First-principles data

Mg2LaNbO6 in R3; PBEsol; cell volume per atom 12 Å³ per atom
cubic GaCu2Mg in Fm-3m; PET-OMAD-S (machine-learned potential); lowest zone-centre optic mode frequency (negative when imaginary) 99.12 1/cm
trigonal Al2CuAg3 in P3m1; PET-OMAD-S (machine-learned potential); lowest zone-centre optic mode frequency (negative when imaginary) 34.31 1/cm
monoclinic Zn2PbSeTe2 in Cm; r²SCAN; mean bond length between the Zn site and its 4 nearest neighbours 2.591 Å
rhombohedral GaIn3Se2S2 in R3m, +2% biaxial strain in the (0001) plane; HSE06+D3(BJ); computed minimum direct band gap 1.082 eV; E(ε) − E(0) 6.573 meV per atom; direction-averaged in-plane stress σip (positive for tension) 1.986 GPa
TaPt6Sn in P4/mmm; HSE06; lowest zone-centre optic mode frequency (negative when imaginary) 63.53 1/cm
tetragonal Pb2SnCGe2 in I-4m2, +5.4% shear strain between [001] and [110]; PBEsol; N(E) within ~0.2 eV of EF 0.294 states/eV per atom; E(ε) − E(0) 7.328 meV per atom; shear stress 1.668 GPa
L12-ordered PtFe3, +3% biaxial strain in the (111) plane; MEAM (force field) (remark: without LO-TO splitting); highest optical phonon frequency at Γ 227 1/cm
cubic Ni2Ti in Fd-3m; WC; formation energy from the elements -0.4 eV per atom
cubic La4N3 in Pm-3m; r²SCAN; N(E) within ~0.2 eV of EF 0.321 states/eV per atom
tetragonal ZnNiPtTi in I-4m2, -1.5% uniaxial strain along [100]; SevenNet-0 (machine-learned potential); cell volume per atom 14 Å³ per atom
rhombohedral AuBa2O2Cl in R-3m; SevenNet-0 (machine-learned potential); cell volume per atom 27 Å³ per atom
orthorhombic CuSi in Immm; HSE06; lowest zone-centre optic mode frequency (negative when imaginary) 66.66 1/cm
Sr2TaNbF14 in Pm, -0.75% biaxial strain in the (001) plane; PBEsol; cell volume per atom 13 Å³ per atom
trigonal ZrSn2S3Se3 in P3m1, at 2 GPa; HSE06+D3(BJ); computed minimum direct band gap 1.506 eV
rhombohedral B5PAsSb3 in R3m, -1.5% biaxial strain in the (10-10) plane; PBEsol; lowest zone-centre optic mode frequency (negative when imaginary) 69.46 1/cm
cubic GaInCa6O2 in Fm-3m, at 1 GPa; HSE06 (remark: without LO-TO splitting); highest optical phonon frequency at Γ 340 1/cm
LuScCu2O2Se2 in P4mm; PBEsol+U+D3(BJ)-ATM (remark: without LO-TO splitting); highest optical phonon frequency at Γ 568 1/cm
Li3NbS3Te in R3m; PBEsol; computed band gap 2.2 eV
cubic HgTe in F-43m, at 4 GPa; Stillinger-Weber (force field); cell volume per atom 31 Å³ per atom [lab value: HgTe (F-43m) at ambient pressure: volume 34.01 Å³/atom (diffraction)]
trigonal B4NP3 in P3m1; r2SCAN+rVV10; formation energy from the elements -0.3 eV per atom
monoclinic VRbOCl4 in C2; SOGGA (remark: doubtful); electron band mass 2.65 m_0
hexagonal Al3ZnY3Si2 in P-62m; MS-PBEl; N(E) within ~0.2 eV of EF 0.379 states/eV per atom
Ta2NbRu in Fm-3m; PBEsol; stiffness matrix element C44 85.22 GPa; polycrystalline Poisson's ratio ν (Hill average) 0.316; isotropic aggregate VP 5.132 km s⁻¹; aggregate shear-wave velocity VS 2.660 km s⁻¹; Debye temperature (elastic) 349.9 K